Calculated properties

Formula & Space group & System & observed & Method & Remark & Calculated band gap [eV] \\
\hline
ordered SrZr$_{0.5}$Hf$_{0.5}$O$_3$ & P4/mmm & - & - & HSE & - & 4.96 \\
lithium fluoroborate & P$\bar{4}$3m & - & - & GW (G0W0@PBE) & - & 13.11 \\
TiSnSi$_2$O$_8$ & P3 & with the lattice vectors of GeSnSi$_2$O$_8$ & - & RPBE & - & 3.76 \\
PbTiBr6 & R3 & - & - & PBE0 & - & 3.10 \\
cobalt aluminum oxide spinel & - & - & CoAl2O4 (Fd-3m): band gap 3.9 eV (powder, nanostructure, diffuse reflectance) & RPBE & not the ground state & 1.14 \\
LaCu$_2$InO$_4$ & C2/m & -1% (001) biaxial strain & - & HSE03 & - & 2.14 \\
GaAl2N3 & P3m1 & - & GaAl2N3 (alloy, P63mc): band gap 4.87 eV (film, optical transmittance and reflectance) & GGA-PBE & - & 2.82 \\
ScGaSi$_2$O$_7$ & C2 & with the lattice vectors of ScInSi$_2$O$_7$ & - & mBJ & - & 5.56 \\
ordered Zr$_{0.5}$Ti$_{0.5}$O$_2$ & P2$_1$ & - & Zr0.5Ti0.5O2 (alloy, Pbcn): band gap 3.65 eV (diffuse reflectance at room temperature) & PW91 & - & 2.57 \\
CuSn4 & Ccce & - & - & WC & - & 0.00 \\
Al3P2As & Imm2 & - & - & HSE06@PBE & - & 2.15 \\
ordered Hf$_{0.4}$Zr$_{0.2}$Ti$_{0.4}$N & I4/mmm & +1.5% (001) biaxial strain, out-of-plane dimension fixed & - & GGA-PBE & - & 0.00 \\
Sr$_2$TiNbO$_6$ & P4/mmm & with the lattice vectors of Sr$_2$ZrNbO$_6$ & - & vdW-DF-cx & - & 0.00 \\
HfZr2MoC2N2 & Cm & +1.5% biaxial strain in the (001) plane & - & revTPSS & - & 0.00 \\
InAlP2 & P3m1 & - & Al0.5In0.5P (alloy, F-43m): smallest direct gap 2.69 eV (film, 5 K) & GW (G0W0@PBE) & - & 2.13 \\
ordered MoS$_{1.5}$Se$_{0.5}$ & P3m1 & +1.2% [11$\bar{2}$0]/[0001] shear strain & MoS1.5Se0.5 (alloy, P63/mmc): optical gap 1.79 eV (1 layer, photoluminescence) & GW (G0W0@PBE) & - & 1.12 \\
ordered Ga$_{0.75}$Al$_{0.25}$N & Pm & at a pressure of 5 GPa & Ga0.75Al0.25N (alloy, P63mc): band gap 3.95 eV (film, 106 nm, 300 K, spectroscopic ellipsometry) & PBEsol+D3 & - & 2.66 \\
TaVSi$_4$ & P2 & +1% (001) biaxial strain & - & r²SCAN & - & 0.00 \\
Hf3Se5Te & - & sheet, +0.8% uniaxial strain along a shortest lattice vector & - & GLLB-SC & - & 1.12 \\
Rb6OBr4 & R-3c & - & - & HSE06+D3(BJ) & - & 2.64 \\
ScCrO3 & R3c & spins ferromagnetic & - & HSEsol & - & 4.03 \\
CsKHCl & P4mm & uniaxial [001] strain of +1.2% & - & r²SCAN & - & 3.36 \\
Ni$_2$InSb & P2$_1$ & at a pressure of 3 GPa & - & GGA-PBEsol & - & 0.00 \\
2H-molybdenum(IV) telluride & - & +1% (0001) biaxial strain & unstrained MoTe2 (2H, P63/mmc): band gap 1.0 eV (bulk, indirect) & rev-vdW-DF2 & - & 0.65 \\
gallium(II) selenide & - & 2D sheet & - & HSE06@PBE & - & 2.96 \\
perovskite KZnF3 & Pm-3m & - & - & GGA-PBE & - & 4.12 \\
ordered WGe$_{0.5}$Si$_{1.5}$ & Pm & uniaxial [001] strain of -3% & - & GGA-PBEsol & - & 0.00 \\
ordered ScTe$_{0.5}$Se$_{0.5}$ & R$\bar{3}$m & with the lattice vectors of Bi$_2$TeSe & - & GGA-PBEsol & - & 0.00 \\
NiPSe3 & R3 & - & NiPSe3 (C2/m): optical gap 1.2 eV & HSE & - & 2.47 \\
Mn$_3$PtNi$_8$ & P4/mmm & +3.6% (001) biaxial strain, out-of-plane dimension fixed & - & GGA-PBE & - & 0.00 \\
GeSiO4 & Fmmm & - & - & PBE+D3 & - & 3.51 \\
ordered IrNiGe$_{0.75}$Si$_{1.25}$ & Pm & +5.4% [100]/[001] shear strain & - & r²SCAN & - & 0.00 \\